Computed values

formula & space group & case & functional & remark & result & experiment \\
\hline
cryolite-type Na$_{3}$ScCl$_{6}$ & - & - & HSE06 & - & theoretical energy gap 5.62 eV & - \\
PaW$_{2}$ & No. 227 & - & r2SCAN & - & G-modulus 26 GPa; elastic modulus (E) 74 GPa & - \\
In$_{7}$AlAs$_{8}$ & No. 18 & - & HSE06 & - & theoretical energy gap 0.73 eV & - \\
KNa$_{2}$CaPd$_{6}$B$_{2}$ & No. 191 & - & r2SCAN & - & cell volume per atom 18.1 Å³ per atom & - \\
MgIn$_{14}$TcO$_{24}$ & No. 1 & - & HSE06 & - & theoretical energy gap 2.22 eV & - \\
La3Ga3V2O12 & Ia-3d & - & HSE06 & - & theoretical energy gap 3.20 eV & - \\
YN & P63/mmc & - & r2SCAN & - & area-weighted mean surface energy from the Wulff construction 1.19 J m⁻²; area fraction of the dominant facet family in the Wulff shape 41 %; equilibrium crystal shape (ECS) flatness 1.2; elongation of the equilibrium crystal shape 1; ECS sphericity 0.86; 5 nm particle formation energy -1.677 eV/atom & - \\
ErCuO$_{2}$ & No. 194 & - & HSE06 & 4f levels left out & theoretical smallest direct gap 4.07 eV; theoretical E$_{g}$ (with SOC) 3.95 eV & - \\
Cs$_{4}$Ga$_{4}$TeSe$_{7}$ & No. 1 & - & HSE06 & - & theoretical energy gap 3.23 eV & - \\
CoNi$_{4}$Zn$_{2}$Ga$_{2}$Ge$_{2}$ & No. 71 & - & r2SCAN & - & ΔE$_{f}$ -0.21 eV/atom & - \\
Sc$_{3}$Hf$_{4}$Ge$_{6}$Te & No. 59 & - & r2SCAN+rVV10 & - & density 8.71 g/cc; energy relative to the most stable decomposition products 43 meV per atom; cohesive energy E$_{c}$ 5.58 eV/atom; electronic DOS g(E$_{F}$) 0.43 per eV per atom & - \\
AlGeSe & R-3m & - & r2SCAN+rVV10 & - & cell volume per atom 24.3 Å³ per atom & - \\
Pd17Se2 & Amm2 & - & r2SCAN & the magnetic order is undecided & maximum local magnetic moment 0.46 μ_B; saturation magnetization 0.17 T; magnitude of the spin polarisation P at the Fermi energy 59 %; energy of the lowest non-ferromagnetic order relative to the ferromagnetic state 0.0 meV per magnetic atom & - \\
KSr2Ir6Si2As4 & I4/mmm & - & r2SCAN & - & cell volume per atom 20.0 Å³ per atom & - \\
RbB$_{5}$C$_{7}$N$_{4}$ & No. 156 & - & HSE06 & - & theoretical smallest direct gap 0.94 eV; theoretical E$_{g}$ (with SOC) 0.60 eV & - \\
Li2Te·2H2O & Cmmm & (111) surface & r2SCAN+rVV10 & - & surface energy per unit area 0.41 J m⁻² & - \\
Mg$_{2}$Be$_{17}$ & No. 166 & (11$\bar{2}$3) slab & r2SCAN & - & surface energy per unit area 1.84 J m⁻² & - \\
Cu3TiO4 & P2/m & (11-1) surface & r2SCAN+U+rVV10 & - & ionization potential (IP) 5.00 eV & - \\
Sr$_{8}$Bi$_{3}$SbTe$_{2}$ & No. 6 & - & HSE06 & - & theoretical energy gap 0.72 eV & - \\
SiNH & No. 160 & (01$\bar{1}$8) slab & r2SCAN+rVV10 & perhaps lowered by a distortion & surface energy per unit area 1.36 J m⁻² & - \\
LiPt & P-6m2 & - & PBEsol & - & ΔE$_{f}$ -0.57 eV/atom & - \\
(101̄2)-oriented Ba₆BiAl(BO₃)₆ surface & P3̄m1 & - & band alignment in G0W0 (on r2SCAN's bands) & the crystal distorts in a learned potential & ionisation energy of the most stable surface (G₀W₀) 6.01 eV; EA (G0W0, most stable surface) 0.85 eV & - \\
Sc$_{2}$Sb & No. 129 & - & r2SCAN & - & density 5.05 g/cc; energy relative to the most stable decomposition products 7 meV per atom; cohesive energy E$_{c}$ 4.43 eV/atom & - \\
SrZrSe$_{3}$ & No. 62 & - & r2SCAN & - & density 5.13 g/cc; energy relative to the most stable decomposition products 26 meV per atom; cohesive energy E$_{c}$ 4.88 eV/atom & - \\
Nd$_{2}$Cu(SO$_{4}$)$_{2}$(TeO$_{3}$)$_{2}$ & No. 2 & - & r2SCAN+U & - & cell volume per atom 14.2 Å³ per atom & volume = 14.09 Å³/atom (298 K, diffraction) \\
Fe4Ir3Al & P21/m & - & r2SCAN & - & maximum local magnetic moment 3.30 μ_B; saturation magnetization 1.55 T; magnitude of the spin polarisation P at the Fermi energy 22 %; energy of the lowest non-ferromagnetic order relative to the ferromagnetic state 33 meV per magnetic atom & - \\
Fe$_{5}$O$_{7}$ & No. 8 & - & r2SCAN+U & - & density 5.54 g/cc; energy relative to the most stable decomposition products 126 meV per atom & - \\
LuScO$_{3}$ & No. 148 & - & r2SCAN & - & cell volume per atom 12.6 Å³ per atom & - \\
MgHfZr4N6 & C2/m & (20-1) surface, slab: large & RPBE & - & RPBE ΔE$_{ads}$(*H) -0.20 eV; OH adsorption energy (RPBE) -1.51 eV; RPBE-calculated ΔE$_{ads}$(H) − ΔE$_{ads}$(OH) 1.31 eV & - \\
Y$_{6}$ThSe$_{8}$ & No. 225 & - & r2SCAN & - & bulk modulus B 72 GPa & - \\
Li$_{2}$BeSiSe$_{4}$ & No. 7 & - & r2SCAN & - & theoretical smallest direct gap 3.35 eV & - \\
Y5W4Mo2O26 & P-1 & - & r2SCAN+U & - & cell volume per atom 14.4 Å³ per atom & - \\